formula; symmetry; system; functional; result; experimental value
MgPbSn2Te4; P2/m; Bi substituting for Pb, 1 in 4; r2SCAN meta-GGA; "lattice parameter along the a axis 7.737 Å; unit-cell parameter b 4.471 Å; unit-cell edge length c 7.791 Å; mean distance between the dopant and its 6 nearest neighbours 3.177 Å; relative change in mean atomic volume -0.218 %"; -
Ba3Ga3Si2NbO14; P321; K substituting for Ba, 1 in 6; r2SCAN meta-GGA; "lattice parameter along the a axis 8.566 Å; unit-cell edge length c 5.188 Å; mean distance between the dopant and its 8 nearest neighbours 2.898 Å; relative change in mean atomic volume 0.594 %"; -
silver titanium hafnium sulfide Ag2Ti2HfS6; P-31m, no. 162; -; r2SCAN meta-GGA; "lattice parameter along the a axis 6.110 Å; unit-cell edge length c 6.533 Å"; -
Pt2Al; Fm-3m; -; r2SCAN meta-GGA; lattice parameter along the a axis 5.776 Å; -
yttrium gold antimonide Y5Au2Sb; I4/mcm, no. 140; substitutional Ag on the Au site, 1 in 8; r2SCAN meta-GGA; "lattice parameter along the a axis 8.086 Å; unit-cell edge length c 13.03 Å; mean distance between the dopant and its 9 nearest neighbours 3.076 Å; relative change in mean atomic volume 0.130 %"; -
hafnium sulfide HfS3; P21/m, no. 11; -; HSE06+D3; "lattice parameter along the a axis 5.079 Å; unit-cell parameter b 3.577 Å; unit-cell edge length c 9.123 Å; β angle of the conventional unit cell 96.84 degrees"; a = 5.092, b = 3.595, c = 8.967 Å (diffraction, on the paper's own axes)
intermetallic Co4Ni3Cu3; P3m1, no. 156; substitutional Pt on the Ni site (site 1 of 3), 8.33% Pt; DFT (PBEsol); "lattice parameter along the a axis 2.478 Å; unit-cell edge length c 20.36 Å; mean distance between the dopant and its 12 nearest neighbours 2.511 Å; relative change in mean atomic volume 1.361 %"; -
fergusonite YNbO4; C2/c, no. 15; -; DFT (PBEsol); "lattice parameter along the a axis 6.998 Å; unit-cell parameter b 10.91 Å; unit-cell edge length c 5.057 Å"; a = 7.645, b = 10.999, c = 5.317 Å (structure refinement by Weitzel & Schröcke, on the paper's own axes)